{"formula": "TiMo2NbO8", "sg": "Cmm2", "xc": "PET-OMat-S (machine-learned potential)", "remark": "doubtful: it relaxed to a cell whose proportions differ from the given one's by over 8%; without LO-TO splitting", "top zone-centre optical mode [1/cm]": 760}
{"formula": "wurtzite CuCl", "case": "-0.8% uniaxial strain parallel to [1-100]", "experiment": "unstrained CuCl (F-43m): highest zone-centre phonon = 166 cm⁻¹ (4.2 K, inelastic neutron scattering)", "xc": "revPBE", "remark": "without LO-TO splitting", "top zone-centre optical mode [1/cm]": 221}
{"formula": "Al2TaNbO8", "sg": "Cm", "xc": "WC", "remark": "without LO-TO splitting", "top zone-centre optical mode [1/cm]": 949}
{"formula": "ZrS3", "sg": "P2_1/m", "case": "ε_biax = -2% in the (001) plane", "experiment": "unstrained ZrS3 (P21/m): highest zone-centre phonon = 529 cm⁻¹ (298 K, Ag mode, Raman)", "xc": "MACE-MPA-0+D3(BJ) (machine-learned potential)", "remark": "without LO-TO splitting", "top zone-centre optical mode [1/cm]": 490}
{"formula": "YSc2N3", "sg": "P-3m1", "xc": "DFT (PBE)", "remark": "without LO-TO splitting", "top zone-centre optical mode [1/cm]": 603}
{"formula": "3R-MoS2", "sg": "R3m", "case": "ε_biax = +1.5% in the (0001) plane", "experiment": "unstrained MoS2 (P63/mmc): highest zone-centre phonon = 470 cm⁻¹ (300 K, infrared reflectivity)", "xc": "PBE+D3(BJ)", "remark": "without LO-TO splitting", "top zone-centre optical mode [1/cm]": 456}
{"formula": "NbSe2", "case": "freestanding sheet, under an in-plane biaxial strain of +1%", "xc": "PET-OMat-S (machine-learned potential)", "remark": "without LO-TO splitting", "top zone-centre optical mode [1/cm]": 273}
{"formula": "monoclinic InSe", "experiment": "InSe (gamma (layered), R3m): highest zone-centre phonon = 227 cm⁻¹ (Raman)", "xc": "SevenNet-0+D3(BJ) (machine-learned potential)", "remark": "doubtful: it relaxed to a cell whose proportions differ from the given one's by over 8%; without LO-TO splitting", "top zone-centre optical mode [1/cm]": 219}
{"formula": "CsLaAu4O8", "sg": "I-4", "xc": "MACE-MPA-0+D3(BJ) (machine-learned potential)", "remark": "without LO-TO splitting", "top zone-centre optical mode [1/cm]": 609}
{"formula": "ordered In0.5Al0.5N", "sg": "P3m1", "case": "uniaxial [0001] strain of -4.5%, laterally clamped", "xc": "DFT (PBEsol)", "remark": "without LO-TO splitting", "top zone-centre optical mode [1/cm]": 758}
{"formula": "InAl2As2Sb", "sg": "P3m1", "xc": "PET-OMat-S (machine-learned potential)", "remark": "without LO-TO splitting", "top zone-centre optical mode [1/cm]": 349}
{"formula": "delafossite CuAlO2", "sg": "R-3m", "experiment": "highest zone-centre phonon = 767.2 cm⁻¹ (rhombohedral delafossite, Raman spectroscopy)", "xc": "DFT (PBEsol)", "remark": "without LO-TO splitting", "top zone-centre optical mode [1/cm]": 753}